{"compound": "cubic Ba2AuBi", "space_group": "Fm-3m", "method": "r2SCAN", "formation energy from the elements [eV/atom]": -1.04}
{"compound": "H3AsO4", "space_group": "P1", "system": "no spin", "method": "r2SCAN+rVV10", "formation energy from the elements [eV/atom]": -1.14, "experiment": "H3AsO4 (phase not stated): formation enthalpy = -906.3 kJ/mol (298 K)"}
{"compound": "triclinic NaMnB2O5", "space_group": "P-1", "method": "r2SCAN+U", "cell volume per atom [Å3/atom]": 11.3}
{"compound": "orthorhombic Sr3TeO4I2", "space_group": "Amm2", "method": "r2SCANh", "formation energy from the elements [eV/atom]": -2.34}
{"compound": "NaPH2", "space_group": "Fddd", "method": "HSE06", "theoretical bandgap [eV]": 3.39}
{"compound": "rhombohedral LiCdAlF6", "space_group": "R-3", "method": "r2SCAN+rVV10", "rigidity modulus [GPa]": 12, "modulus of elasticity in tension [GPa]": 30}
{"compound": "monoclinic LaYNiMnO6", "space_group": "Pc", "method": "r2SCAN", "theoretical bandgap [eV]": 1.96}
{"compound": "tetragonal Na2CaHfF8", "space_group": "I-4", "method": "r2SCAN", "cell volume per atom [Å3/atom]": 12.9}
{"compound": "cubic Zr3Pt2Ga", "space_group": "Fd-3m", "method": "r2SCAN", "remark": "the magnetic order is undecided", "total magnetic moment per atom [Bohr magnetons per atom]": 0.22}
{"compound": "hexagonal tripotassium arsenide (K3As)", "space_group": "P63/mmc", "method": "DD-RSH-CAM with spin-orbit coupling", "theoretical DD-RSH-CAM Eg(min. direct) − Eg(fundamental) [eV]": 0.00}
{"compound": "cubic Cs4CrS4", "space_group": "I-43m", "method": "PBE", "total magnetic moment per atom [Bohr magnetons per atom]": 0.22}
{"compound": "hexagonal LaPtP", "space_group": "P63/mmc", "system": "treated as non-magnetic", "method": "r2SCAN", "theoretical bandgap [eV]": 0.00}
{"compound": "rock-salt stannous telluride", "method": "HSEsol", "total magnetic moment per atom [Bohr magnetons per atom]": 0.00}
{"compound": "Mn2Au", "space_group": "P6/mmm", "method": "PBE", "cell volume per atom [Å3/atom]": 14.7, "experiment": "Mn2Au (I4/mmm): volume = 15.76 Å³/atom (diffraction)"}
{"compound": "tetragonal Yb4Ge2O", "space_group": "I4/mmm", "method": "r2SCAN", "cell volume per atom [Å3/atom]": 22.3}
{"compound": "orthorhombic NbMoO4", "space_group": "Cmmm", "method": "r2SCAN+U", "formation energy from the elements [eV/atom]": -2.58}